Simulation summary

We ran SevenNet-l3i5 (machine-learned potential) on hcp Ag in No. 194 and found that its lowest optical phonon at the zone centre (negative if imaginary) is 63.44 cm⁻¹.

When Pb3Eu in No. 123 is calculated with DFT (LDA), the largest spin moment on one atom is 7.025 μB.

We ran DFT-PBE on Sn2Hf2PI in No. 99 and found that its elastic constant C44 is 13.31 GPa.

When HgSiN2 in No. 160 is calculated with PET-OMAD-S (machine-learned potential), the shear modulus (Hill average) is 57.34 GPa, the Young's modulus (Hill average) is 153.5 GPa, the elastic constant C11 is 225.1 GPa, the elastic constant C12 is 107.6 GPa, the elastic constant C13 is 105.5 GPa and the elastic constant C33 is 372.1 GPa.

We ran MACE-MPA-0 (machine-learned potential) on ZrCrN2 in P4/mmm (remark: without LO-TO splitting) and found that its top optical phonon is 485 cm-1.

When In2NP in No. 156 (+1.5% shear strain between [1-100] and [0001]) is calculated with PET-MAD-S 1.6 (machine-learned potential), the lowest optical phonon at the zone centre (negative if imaginary) is 69.14 cm⁻¹.

When ordered PbSe0.75S0.25 in No. 221 is calculated with GW (G₀W₀@PBEsol), the computed band gap is 0.58 eV.

When BiSb5Te6 in P3m1 is calculated with PBE+D3(BJ), the lattice constant a is 4.317 Å, the lattice constant c is 23.43 Å, the density is 6.954 g/cm³, the mean distance to the nearest neighbour is 3.032 Å, the shortest distance from Te to its first shell of neighbours is 3.011 Å and the longest distance from Te to its first shell of neighbours is 3.399 Å.

We ran PET-OMat-S (machine-learned potential) on TaZrC2 in No. 123 and found that its bulk modulus is 266 GPa.

When a free-standing 2D crystal of GeSe is calculated with DFT-PBE, the ionization energy is 4.51 eV.

We ran DFT-PBE on Al2In2PSbAs2 in No. 5 and found that its energy of formation is -0.31 eV/atom.

We ran rVV10 on FeSb2 in No. 205 and found that its computed band gap is 0.00 eV. Experimentally, FeSb2 (marcasite, Pnnm) has a band gap of 0.03 eV (single crystal, electrical resistivity).